Formula & Space group & System & Functional & Remark & Calculated bandgap [eV] & lab value \\
\hline
TlP$_{5}$ & Pmc2$_{1}$ & - & HSE06 & - & 1.74 & - \\
Ag$_{2}$PdP$_{2}$O$_{7}$ & C2/c & - & HSE06 & - & 3.21 & - \\
BeGeN$_{2}$ & Pca2$_{1}$ & - & DD-RSH-CAM with spin-orbit coupling & - & 4.90 & BeGeN2 (Pmc21): band gap 4.9 eV (powder, diffuse reflectance) \\
BaTe2F10 & C2/c & - & r2SCAN+rVV10 & - & 5.60 & - \\
HfS$_{3}$ & P2$_{1}$/m & - & G0W0 with spin-orbit coupling & - & 2.34 & band gap 2.45 eV (monoclinic P2_1/m, single crystal, UV-VIS absorption) \\
Sr$_{2}$MgP$_{2}$ & Cmc2$_{1}$ & - & r2SCAN & - & 1.65 & - \\
Tl2Te5 & C2/m & - & HSE06 & - & 0.06 & - \\
spinel ZnCr$_{2}$S$_{4}$ & - & - & r2SCAN & - & 0.93 & - \\
NaLi$_{23}$Nb$_{8}$O$_{32}$ & Cm & - & HSE06 & - & 5.66 & - \\
Ga4Al2O9 & P-3c1 & - & HSE06 & - & 5.56 & - \\
Al$_8$In$_3$NdSb$_{12}$ & P1 & - & HSEsol & 4f levels left out & 1.60 & - \\
HP-Bi2O3 & P31c & - & DD-RSH-CAM with spin-orbit coupling & - & 2.97 & Bi2O3 (P21/c): band gap 2.8 eV (approximate) \\
CuGaSeS & I212121 & - & r2SCANh & - & 1.66 & CuGaSeS (I-42d): optical gap 1.92 eV (temperature not clearly stated, probably 77 K, absorption) \\
KCrUO$_{6}$(NO$_{3}$) & P2$_{1}$/c & - & HSE06 & - & 3.93 & - \\
Ba2MgSi2O7 & C2/c & - & HSE06 & - & 6.25 & Ba2MgSi2O7 (phase not stated): band gap 7.44 eV (approximate, host of Eu-doped phosphor, photoluminescence excitation) \\
Mg$_{2}$Si$_{5}$N$_{8}$ & Cc & - & HSE06 & - & 4.69 & - \\
Pb$_{4}$TeCl$_{6}$ & Imm2 & - & HSE06 & - & 2.47 & - \\
Zr2Ga3 & Fdd2 & - & r2SCAN & - & 0.00 & - \\
YSc$_{7}$Al$_{24}$N$_{32}$ & Cmm2 & - & r2SCANh & - & 3.94 & - \\
AuCu3-type UAl$_{3}$ & - & - & r2SCAN & - & 0.00 & band gap 0 eV (a metal, no gap) \\
CaNb$_{2}$O$_{4}$ & Pbcm & start: r²SCAN & GW (G0W0@r2SCAN) & - & 2.09 & - \\
MnW$_{23}$N$_{48}$ & C222 & - & HSE06 & - & 0.48 & - \\
ZrMo$_{2}$O$_{8}$ & P-3m1 & - & G0W0 with spin-orbit coupling & - & 5.24 & - \\
NbCrSi & P-62m & - & PBEsol & - & 0.00 & - \\
Sb$_{4}$Se$_{3}$S$_{3}$ & P2$_{1}$/m & - & G0W0 with spin-orbit coupling & - & 1.54 & Sb4Se3S3 (alloy, Pnma): band gap 1.33 eV (nanostructure, optical absorption) \\
Li$_{2}$C$_{2}$O$_{4}$ & P2$_{1}$/c & - & GW (G0W0@r2SCAN) & - & 7.21 & - \\
CaLa2B10O19 & C2 & - & HSE06 & - & 7.58 & band gap 8.3 eV \\
CdZnTe2 & I-42d & no spin & r2SCAN & - & 1.41 & - \\
BaBiSe$_{3}$ & P2$_{1}$2$_{1}$2$_{1}$ & - & r2SCAN+rVV10 & - & 0.93 & band gap 0.9 eV (orthorhombic BaBiSe3 type, powder, 300 K, diffuse reflectance) \\
LiCd$_{2}$InTe$_{4}$ & I-42m & - & r2SCAN+rVV10 & - & 1.57 & - \\
Ni$_{3}$Pt$_{2}$Sn$_{4}$ & P3m1 & - & r2SCAN & - & 0.00 & - \\
TiRh$_{2}$Sn$_{2}$ & P-3m1 & - & r2SCAN & - & 0.00 & - \\